DFT results

Measurements on FeCO3 (R-3c) find a = 4.686, c = 15.362 Å (single crystal, single-crystal X-ray diffraction). According to r2SCAN+D3, siderite (FeCO3) [R-3c] (remark: D3 may have made this false) has a lattice parameter a of 4.670 Å and a unit cell dimension c of 15.171 Å.
When Rb2CO3 (P21/c) is measured, the volume is 17.98 Å³/atom (diffraction). At the LAK level, rubidium carbonate [P2_1/c, no. 14] shows a volume per atom of 17 Å^3/atom.
According to vdW-DF3-opt2, C15 LaRu2 has a local spin moment on La of 0.00 μB and a local spin moment on Ru of 0.00 μB.
According to HSE06 hybrid DFT, SnP2S6 [R3, no. 146] has an E_form of -0.3 eV/atom.
When AgGaO2 (R-3m) is measured, a = 2.989, c = 18.523 Å (3-layer polytype, powder XRD). According to B3LYP, 3R-silver gallium oxide has a lattice parameter a of 3.035 Å and a unit cell dimension c of 18.734 Å.
When SnS (Pnma) is measured, the volume is 24.19 Å³/atom (diffraction). At the MS2 level, alpha-tin monosulfide [Pnma, no. 62] shows a volume per atom of 25 Å^3/atom.
In experiments on Li(H2SeO3)(HSeO3) (Pc), the optical gap is 4.9 eV (single crystal, 298 K, approximate value, optical absorption edge). According to r2SCAN0, lithium trihydrogen selenite [Pc, no. 7] (on the r2SCAN structure) has a calculated band gap of 6.9 eV.
According to GGA-PBEsol, cerium monosulfide [Fm-3m, no. 225] has a C33 of 269 GPa, a C44 of 29.5 GPa and a C66 of 29.5 GPa.
According to r2SCAN+D3, filled skutterudite PrFe4P12 (remark: 4f moments left out) has a net magnetic moment μ of 0.0 μ_B/atom.
In experiments on IrAs3 (Im-3), the volume is 18.97 Å³/atom (diffraction). According to HSE06 hybrid DFT, IrAs3 [Im-3] has a volume per atom of 19 Å^3/atom.
According to PBE+D3, BiMn2O5 [Pbam, no. 55] has an isotropic modulus of rigidity of 71.3 GPa, a tensile modulus (isotropic) of 184 GPa, an isotropic Poisson's ratio of 0.290, a C11 of 169 GPa, a C12 of 106 GPa and a C13 of 91.6 GPa.
At the vdW-DF3-opt2 level, orthorhombic BeSiN2 [Pna21] shows an E_form of -1.4 eV/atom.
At the optB88-vdW level, C40 VSi2 [P6422] shows a net magnetic moment μ of 0.0 μ_B/atom.
As measured, Bi2I4O13 (P212121) has a = 5.683, b = 12.394, c = 16.849 Å (163 K, diffraction, on the paper's own axes). According to revPBE+D3, Bi2I4O13 [P2_12_12_1, no. 19] has a lattice parameter a of 5.741 Å, a cell length b of 12.439 Å and a unit cell dimension c of 17.038 Å.
Measurements on Ni2HfSn (Fm-3m) find a = 6.24 Å (diffraction). At the OFR2 level, full-Heusler Ni2HfSn shows a lattice parameter a of 6.203 Å.
In the lab, ZrGeO4 (I41/a) shows a bulk modulus of 238 GPa (high-pressure angle-dispersive powder X-ray diffraction). At the MS2 level, scheelite zirconium germanate shows an incompressibility of 228 GPa.